Computed values

With r2SCAN meta-GGA, we obtain for Mg3Cu2In (P4/mmm) (+0.75% biaxial strain in the (001) plane) a mass density of 4.886 g/cm3, a mean nearest-neighbor separation of 2.775 Å and a smallest first-neighbour distance of indium of 3.121 Å. Calculations on CsRbNaIrCl6 (F-43m) with r2SCAN meta-GGA yield a mass density of 4.007 g/cm3, a mean nearest-neighbor separation of 2.654 Å, an a-axis lattice constant of 10.23 Å, a mean interatomic distance between rubidium and its 12 nearest neighbouring atoms of 3.623 Å and a mean interatomic distance between cesium and its 12 nearest neighbouring atoms of 3.623 Å. With r2SCAN meta-GGA, we obtain for LuNi4Al (F-43m) a mass density of 9.250 g/cm3, a mean nearest-neighbor separation of 2.524 Å, an a-axis lattice constant of 6.794 Å and an Al-site bond length averaged over the 16 nearest neighbours of 2.846 Å. Calculations on tetragonal Cu<sub>2</sub>VMoGe<sub>4</sub> (P4mm) with DFT (PBEsol) yield a mass density of 8.379 g/cm3, a mean nearest-neighbor separation of 2.520 Å, an a-axis lattice constant of 3.591 Å, a c of 8.674 Å and a Mo-site bond length averaged over the 12 nearest neighbours of 2.793 Å. Calculations on rhombohedral MoVC<sub>2</sub> (R3m) with r2SCAN meta-GGA yield a mass density of 7.328 g/cm3, a mean nearest-neighbor separation of 2.098 Å, an a-axis lattice constant of 2.944 Å, a c of 15.48 Å and a V-site bond length averaged over the 6 nearest neighbours of 2.098 Å. With r2SCAN meta-GGA, we obtain for tetragonal RuLaSi (P4/nmm) a mass density of 6.872 g/cm3, a mean nearest-neighbor separation of 2.649 Å, an a-axis lattice constant of 4.248 Å, a c of 7.179 Å and a Ru-site bond length averaged over the 4 nearest neighbours of 2.426 Å. In experiments on it, a = 4.211, c = 7.078 Å (diffraction). With r2SCAN meta-GGA, we obtain for tetragonal AlIr<sub>2</sub>TaSr (I-4m2) a mass density of 11.25 g/cm3, a mean nearest-neighbor separation of 2.711 Å, an a-axis lattice constant of 4.229 Å, a c of 11.23 Å and a Ta-site bond length averaged over the 4 nearest neighbours of 2.569 Å. Calculations on tetragonal Ni<sub>3</sub>Ta<sub>8</sub>C (P422) with r2SCAN meta-GGA yield a mass density of 15.26 g/cm3, a mean nearest-neighbor separation of 2.490 Å, an a-axis lattice constant of 6.033 Å, a c of 4.889 Å and a Ni-site bond length averaged over the 10 nearest neighbours of 2.564 Å.